Simulation summary

Calculations on HfSiC₂ in P3m1 (-1.5% (112̄0) biaxial strain) with GW (G0W0 from PBE) yield a calculated minimum direct band gap of 1.345 eV.
With PBE+D3(BJ), we obtain for ordered Ga₀.₅In₀.₅Sb in P3m1 a formation energy per atom of -0.06 eV/atom.
With DFT (r2SCAN), we obtain for La2ScAlO6 in C2/m (-1.5% biaxial strain in the (100) plane) (remark: doubtful) a hole effective mass (harmonic mean over directions) of 1.444 mₑ.
With PET-MAD-S 1.6 (machine-learned potential), we obtain for Pt₅InP in P4/mmm (+1% biaxial strain in (110), no Poisson relaxation) an energy relative to the unstrained structure of 3.980 meV per atom and an average in-plane stress (tensile positive) of 3.990 GPa.
Calculations on BaFe2S4 in I4/m with DFT (LDA) yield a unit cell dimension a of 7.272 Å, a unit-cell parameter c of 4.954 Å, a ρ of 4.782 g/cm³, a ⟨d_NN⟩ of 2.246 Å, a minimum first-shell distance around Fe of 2.090 Å and a longest Fe–X distance (X = first-shell neighbor) of 2.090 Å.
With PBE+D3(BJ), we obtain for TiHfS2Se2 in P2/m a ρ of 5.873 g/cm³, a ⟨d_NN⟩ of 2.497 Å, a unit cell dimension a of 5.850 Å, a lattice parameter b of 3.534 Å, a unit-cell parameter c of 6.133 Å and a conventional-cell β of 90.78 deg.
With DFT-PBEsol, we obtain for TaNbCN in P3m1 (+1.2% (0001) biaxial strain) an out-of-plane strain normal to (0001) of -0.718 %.
Calculations on MoCrO₆ in Amm2 (-1.5% (001) biaxial strain) with DFT (r2SCAN) yield a CBM effective mass of 1.05 mₑ.
Calculations on Ba2ZrSnO6 in P4/mmm (+2.4% biaxial strain in the (001) plane) with MACE-MPA-0 (machine-learned potential) yield a V/N of 15.6 A^3/atom.
With DFT (r2SCAN), we obtain for Na₃ZnYSe₄ in P4̄3m a CBM effective mass of 0.71 mₑ.
Calculations on ordered Al₀.₅In₀.₅N in P3m1 with DFT (LDA) yield a calculated minimum direct band gap of 1.093 eV. In experiments on Al0.5In0.5N (alloy, wurtzite, P63mc), the optical gap is 2.56 eV (film, sputtered on sapphire, degenerate n-type 10^20-10^21 cm-3, Burstein-Moss shifted).
Calculations on wurtzite AlSb in P63mc (-3% biaxial strain in the (0001) plane) with PET-OMAD-S (machine-learned potential) yield a V/N of 27.8 A^3/atom. Experiment gives unstrained AlSb (F-43m) a volume of 28.86 Å³/atom (diffraction).